First-principles data

compound & space group & case & experimental value & method & remark & result \\
\hline
CaIrLa & I4mm, No. 107 & - & - & r²SCAN & doubtful & density of states within about 0.2 eV of the Fermi level 0.627 states/eV per atom; mean Fermi velocity 2.429 10⁵ m/s \\
GeSiSn₂ & R3m, No. 160 & - & - & WC & - & density of states within about 0.2 eV of the Fermi level 0.107 states/eV per atom \\
Al₂CuIrW₂ & F222, No. 22 & - & - & WC & - & density of states within about 0.2 eV of the Fermi level 0.390 states/eV per atom \\
In4NSb3 & P3m1 & - & - & HSEsol & - & density of states within about 0.2 eV of the Fermi level 0.120 states/eV per atom \\
B20 MnSi & P2₁3, No. 198 & biaxially strained by +2.25% in the (001) plane, cell otherwise fixed & unstrained MnSi (P213): ordered moment 0.4 μB (for Mn, roughly, in the limit of 0 K) & v2-sregTM & - & density of states within about 0.2 eV of the Fermi level 0.621 states/eV per atom; spin polarisation near the Fermi level 11.03 %; largest spin moment on one atom 2.041 μB \\
C₃NbTaV & Imm2, No. 44 & - & - & DFT-LDA & - & density of states within about 0.2 eV of the Fermi level 0.455 states/eV per atom \\
CrCu3 & Fm-3m & - & - & AM05 & not the ground state & density of states within about 0.2 eV of the Fermi level 0.625 states/eV per atom; mean Fermi velocity 3.930 10⁵ m/s; spin polarisation near the Fermi level 7.96 %; largest spin moment on one atom 3.029 μB \\
Cr3Si & Pm-3n & -2.4% biaxial strain in the (001) plane & - & DFT-LDA & - & density of states within about 0.2 eV of the Fermi level 0.643 states/eV per atom \\
Co2NiAl3 & P4/mmm & - & - & AM05+SOC & - & density of states within about 0.2 eV of the Fermi level 0.600 states/eV per atom \\
Au₂SiY₃ & P4/mmm, No. 123 & at the lattice parameters of Y₃Au₂Ga & - & BLYP & - & density of states within about 0.2 eV of the Fermi level 0.839 states/eV per atom \\
BaLaAu2Sn2 & P-3m1 & - & - & r²SCAN & - & density of states within about 0.2 eV of the Fermi level 0.593 states/eV per atom \\
CrNi₂ & P6₃/mmc, No. 194 & - & - & GGA-PBEsol & - & density of states within about 0.2 eV of the Fermi level 1.630 states/eV per atom \\
Hf₂N & P3̄m1, No. 164 & - & - & r²SCAN & - & density of states within about 0.2 eV of the Fermi level 0.671 states/eV per atom; mean Fermi velocity 3.483 10⁵ m/s \\
Cu₃Ni & Fm3̄m, No. 225 & at the lattice parameters of Cu₃Al & - & GGA-PBEsol & - & density of states within about 0.2 eV of the Fermi level 0.447 states/eV per atom; mean Fermi velocity 5.491 10⁵ m/s; largest spin moment on one atom 0.000 μB \\
Al₂NbTa & Cmmm, No. 65 & - & - & r²SCAN & - & density of states within about 0.2 eV of the Fermi level 0.448 states/eV per atom; mean Fermi velocity 5.287 10⁵ m/s; Drude plasma energy (mean over directions) 5.655 eV; resistivity times mean free path, ρλ (mean over directions) 11.44 10⁻¹⁶ Ω m² \\
DyCoSi & P4/nmm & - & - & r²SCAN & - & density of states within about 0.2 eV of the Fermi level 1.870 states/eV per atom; spin polarisation near the Fermi level -66.66 %; largest spin moment on one atom 4.732 μB \\
OVZr₃ & Pm3̄m, No. 221 & - & - & AM05+SOC & - & density of states within about 0.2 eV of the Fermi level 0.876 states/eV per atom \\
HgTa₈ & I4/mmm, No. 139 & - & - & DFT-LDA & - & density of states within about 0.2 eV of the Fermi level 0.850 states/eV per atom \\
TaSb2 & I4/mmm & - & - & HSE & - & density of states within about 0.2 eV of the Fermi level 0.407 states/eV per atom \\
AlInSe₂Te & Cm, No. 8 & biaxial ε∥ = +0.8%, (001) plane & - & DFT-LDA & - & density of states within about 0.2 eV of the Fermi level 0.083 states/eV per atom \\
AgPd₂Sn & P4/mmm, No. 123 & - & - & HSE & - & density of states within about 0.2 eV of the Fermi level 0.331 states/eV per atom \\
LaNi₂ScSn₂ & P3̄m1, No. 164 & - & - & DFT-LDA & - & density of states within about 0.2 eV of the Fermi level 0.499 states/eV per atom \\
Co2NbSi2 & I4/mmm & - & - & r²SCAN & - & density of states within about 0.2 eV of the Fermi level 0.440 states/eV per atom; Drude plasma energy (mean over directions) 4.368 eV; Drude plasma energy (in the basal plane) 3.636 eV; Drude plasma energy (along c) 5.550 eV; resistivity times mean free path, ρλ (mean over directions) 12.33 10⁻¹⁶ Ω m²; resistivity times mean free path, ρλ (in the basal plane) 16.84 10⁻¹⁶ Ω m² \\
LiGeP2 & I-42d & - & - & GGA-PBEsol & - & density of states within about 0.2 eV of the Fermi level 0.705 states/eV per atom \\
CrHf₂N₃ & Immm, No. 71 & biaxially strained by +1.5% in the (001) plane, cell otherwise fixed & - & AM05 & - & density of states within about 0.2 eV of the Fermi level 0.320 states/eV per atom; spin polarisation near the Fermi level -16.85 %; largest spin moment on one atom 2.491 μB \\
ScSi₂ & P6/mmm, No. 191 & at the lattice parameters of YSi₂ & - & HSE & - & density of states within about 0.2 eV of the Fermi level 0.592 states/eV per atom; mean Fermi velocity 6.500 10⁵ m/s \\
Au₃Pt₂ & R3̄m, No. 166 & biaxially strained by +2% in the (0001) plane, cell otherwise fixed & - & OFR2 & - & density of states within about 0.2 eV of the Fermi level 0.481 states/eV per atom; energy relative to the unstrained cell 17.64 meV/atom; mean in-plane stress, positive in tension 8.093 GPa \\
Al₃BGaSb₅ & R3m, No. 160 & - & - & TASK & - & density of states within about 0.2 eV of the Fermi level 0.026 states/eV per atom \\
LaNPdSi & P4/nmm, No. 129 & - & - & HISS & - & density of states within about 0.2 eV of the Fermi level 0.286 states/eV per atom \\
Ag₂HfZr₃ & P4mm, No. 99 & - & - & MS-B86bl & - & density of states within about 0.2 eV of the Fermi level 0.519 states/eV per atom \\
CHfN₂Zr₃ & Imm2, No. 44 & - & - & GGA-PBEsol & - & density of states within about 0.2 eV of the Fermi level 0.595 states/eV per atom; shear modulus (Hill average) 109.9 GPa; Young's modulus (Hill average) 282.0 GPa; Poisson's ratio (Hill average) 0.283; longitudinal speed of sound in a polycrystal 6.536 km/s; transverse speed of sound in a polycrystal 3.594 km/s \\
Pt₃SiY₂ & R3̄m, No. 166 & - & - & r²SCAN & - & density of states within about 0.2 eV of the Fermi level 0.363 states/eV per atom; Drude plasma energy (mean over directions) 4.744 eV; Drude plasma energy (in the basal plane) 3.570 eV; Drude plasma energy (along c) 6.481 eV; resistivity times mean free path, ρλ (mean over directions) 15.71 10⁻¹⁶ Ω m²; resistivity times mean free path, ρλ (in the basal plane) 24.22 10⁻¹⁶ Ω m² \\